WMo₂Si₆ (space group C222), neutral point defect V_W, 36-atom host supercell, chemical potentials taken from the elemental phases by PET-MAD-S 1.6 (machine-learned potential) -> formation energy 2.4 eV
Zn4SeS3 (space group P-43m) by HSEsol -> theoretical band gap 2.8 eV
ordered Ge₀.₈Si₀.₂(100) surface (space group C2/m), slab thickness 11.5 Å, H-passivated by HSE06@PBE -> ionization potential 4.9 eV
ordered InP₀.₄Sb₀.₆(100) surface (space group Imm2), 6.6-Å-thick slab by GGA-PBEsol -> surface energy 0.5 J/m²
chalcostibite copper antimony disulphide by r²SCAN -> volume 21 Å³ per atom [experiment: volume 20.70 Å³/atom (diffraction)]
Mo2S3Te (space group P3m1), neutral Mo-on-S antisite (site 1 of 6), 36-atom cell, from the pure elements by PET-OMat-S (machine-learned potential) (remark: doubtful: it includes the strain energy of another functional's geometry) -> formation energy 4.8 eV
delta-hafnium(III) nitride(001) surface, 18.0-Å-thick slab by GGA-PBEsol -> theoretical band gap 0.0 eV [experiment: bulk HfN (Fm-3m): band gap 0 eV (a metal, no gap)]
TaWN₂(11-20) surface (space group P-6m2), 5.8-Å-thick slab by GGA-PBE -> density of states within about 0.2 eV of the Fermi level 0.555 states/eV per atom
K₈Ag₂Au₂Bi₃Sb (space group Cm) by PET-OMat-S+D3(BJ) (machine-learned potential) -> shear modulus (Hill average) 8.75 GPa, Young's modulus (Hill average) 22.77 GPa, highest zone-centre vibration of the computed cell 173.5 cm⁻¹, energy of mixing from K4AgAuSb2 and K4AgAuBi2 in the C2/m structure 0.797 meV/atom
ZnI2O6 (space group P3), sheet, 1 layer by PBEsol+D3 (remark: doubtful) -> ionization potential 5.3 eV
ordered Ga₀.₅Al₀.₅P(11-20) surface (space group R3m), 3.9-Å-thick slab by GGA-PBE -> mean distance to the nearest neighbour 2.302 Å, distance between the film's outermost nuclei 2.335 Å, shortest distance between two atoms 2.301 Å
ordered Sc₀.₈Al₀.₂N (space group C2/m) by GGA-PBE -> formation energy -1.7 eV per atom
antiperovskite La₃InN by GGA-PBEsol -> formation energy -0.9 eV per atom
Zr₂TaC₃(10-10) surface (space group P-3m1), 8.4-Å-thick slab by GGA-PBEsol -> surface energy 3.7 J/m²
Li3LaCSe (space group P3m1), (11-20) surface, 8.1 Å film by GGA-PBE -> electron affinity 2.1 eV
graphite (carbon) (space group P6₃/mmc), neutral point defect Hᵢ, 36-site supercell by HSEsol -> theoretical widest gap near the Fermi level 0.488 eV, theoretical gap between filled and empty levels 0.488 eV, net spin moment of the cell 1 μB, largest spin moment on one atom 0.095 μB [experiment: undoped C (graphite, P63/mmc): band gap 0.0 eV (0 K)]